DFT results

## CaWN3 [C2/m, monoclinic]
r2SCAN shifted to the HSE06 gap results
refractive index at 589 nm at 30° to the c axis: 2.60
index of refraction for b-polarized light (589 nm): 2.65
refractive index at 589 nm in a direction 16° from the a axis: 3.37

## CoTeO3 [Pnma]
r2SCAN+U shifted to the HSE06 gap results
index of refraction along a at a wavelength of 589 nm: 2.19
index of refraction for b-polarized light (589 nm): 2.33
refractive index nc at 589 nm: 2.27

## NbIBrCl2 [Immm, orthorhombic]
r2SCAN+rVV10 shifted to the HSE06 gap results
index of refraction along a at a wavelength of 589 nm: 2.92
index of refraction for b-polarized light (589 nm): 2.66
refractive index nc at 589 nm: 2.50

## RbAgInF6 [C2, monoclinic]
r2SCAN shifted to the HSE06 gap results
refractive index at 589 nm at 37° to the c axis: 1.41
refractive index at 589 nm in a direction 39° from the a axis: 1.51
index of refraction for b-polarized light (589 nm): 1.55

## NaLi2Bi3S6 [C2/m]
r2SCAN shifted to the HSE06 gap + spin-orbit coupling results
refractive index at 589 nm at 38° to the c axis: 3.48
refractive index at 589 nm in a direction 51° from the a axis: 4.04
index of refraction for b-polarized light (589 nm): 4.10

## SrCe2Se2F4 [I4/mmm, tetragonal]
r2SCAN shifted to the HSE06 gap results
ordinary refractive index at 589 nm: 2.41
refractive index nc at 589 nm: 2.08

## BaTaN2 [Cmce, orthorhombic]
r2SCAN shifted to the HSE06 gap results
index of refraction along a at a wavelength of 589 nm: 2.31
index of refraction for b-polarized light (589 nm): 2.45
refractive index nc at 589 nm: 0.92

## CrSb2F12 [P-1, triclinic]
r2SCAN+U+rVV10 shifted to the HSE06 gap results
refractive index at 589 nm at 20° to the c axis: 1.51
refractive index at 589 nm in a direction 14° from the b axis: 1.52
refractive index at 589 nm in a direction 45° from the a axis: 1.61

## Zn4O3S [I-42m, tetragonal]
r2SCAN shifted to the HSE06 gap results
ordinary refractive index at 589 nm: 2.23
refractive index nc at 589 nm: 2.28

## ScHBr2 [R3m, rhombohedral]
r2SCAN+rVV10 shifted to the HSE06 gap results
ordinary refractive index at 589 nm: 2.41
refractive index nc at 589 nm: 2.25

## Li3Sr2PaSe6 [C2/m, monoclinic]
r2SCAN+rVV10 shifted to the HSE06 gap results
index of refraction for b-polarized light (589 nm): 2.48
refractive index at 589 nm in a direction 9° from the a axis: 2.48
principal refractive index at 589 nm (axis nearly normal to the ab plane): 2.49

## AgIn(SeO4)2 [R-3]
r2SCAN shifted to the HSE06 gap results
ordinary refractive index at 589 nm: 1.85
refractive index nc at 589 nm: 1.87

## CrF5 [P212121]
r2SCAN+U+rVV10 shifted to the HSE06 gap results
index of refraction along a at a wavelength of 589 nm: 1.74
index of refraction for b-polarized light (589 nm): 1.86
refractive index nc at 589 nm: 1.77

## CoPtTeO6 [P42nm, tetragonal]
r2SCAN+U shifted to the HSE06 gap results
ordinary refractive index at 589 nm: 2.71
refractive index nc at 589 nm: 2.95

## Cs2Pt3USe6 [Fmmm, orthorhombic]
r2SCAN+rVV10 shifted to the HSE06 gap results
index of refraction along a at a wavelength of 589 nm: 2.93
index of refraction for b-polarized light (589 nm): 2.62
refractive index nc at 589 nm: 2.89

## Na2CaPbCl8 [P2/m, monoclinic]
r2SCAN+rVV10 shifted to the HSE06 gap results
refractive index at 589 nm in a direction 28° from the a axis: 1.90
index of refraction for b-polarized light (589 nm): 2.11
refractive index at 589 nm at 31° to the c axis: 2.15

## Rb3Bi2NpSe6 [C2/m, monoclinic]
r2SCAN+rVV10 shifted to the HSE06 gap results
RI (λ = 589 nm, ⊥ ab plane): 2.60
refractive index at 589 nm in a direction 29° from the a axis: 2.87
refractive index at 589 nm in a direction 29° from the b axis: 2.87

## Rb3Pm2HoSe6 [C2/m]
r2SCAN+rVV10 shifted to the HSE06 gap results
RI (λ = 589 nm, ⊥ ab plane): 2.31
index of refraction for b-polarized light (589 nm): 2.48
index of refraction along a at a wavelength of 589 nm: 2.48

## C19H15OP [P-1, triclinic]
r2SCAN+rVV10 shifted to the HSE06 gap results
refractive index at 589 nm at 9° to the c axis: 1.80
refractive index at 589 nm in a direction 43° from the a axis: 1.96
refractive index at 589 nm in a direction 23° from the b axis: 2.01

## CaVF6 [P-1]
r2SCAN+U shifted to the HSE06 gap results
refractive index at 589 nm in a direction 60° from the b axis: 1.51
refractive index at 589 nm in a direction 27° from the a axis: 1.52
refractive index at 589 nm at 41° to the c axis: 1.53

## PbO [Cmcm, orthorhombic]
r2SCAN+rVV10 shifted to the HSE06 gap results
index of refraction along a at a wavelength of 589 nm: 2.87
index of refraction for b-polarized light (589 nm): 2.65
refractive index nc at 589 nm: 2.92
expt.: PbO (P4/nmm): refractive index 2.665 (at 671 nm, in the basal plane); PbO (litharge, P4/nmm): refractive index 2.535 (at 671 nm, along c, lithium line)

## monoclinic L-histidine (C6H9N3O2)
r2SCAN+rVV10 shifted to the HSE06 gap results
index of refraction for b-polarized light (589 nm): 1.58
refractive index at 589 nm in a direction 20° from the a axis: 1.73
refractive index at 589 nm at 26° to the c axis: 1.78

## BiSAt [P21/m, monoclinic]
r2SCAN+rVV10 shifted to the HSE06 gap results
refractive index at 589 nm at 37° to the c axis: 3.31
refractive index at 589 nm in a direction 31° from the a axis: 3.72
index of refraction for b-polarized light (589 nm): 4.06

## KNaFeBr4 [P21]
r2SCAN+U+rVV10 shifted to the HSE06 gap results
refractive index at 589 nm at 8° to the c axis: 1.77
index of refraction for b-polarized light (589 nm): 1.77
principal refractive index at 589 nm (axis close to the bc-plane normal): 1.79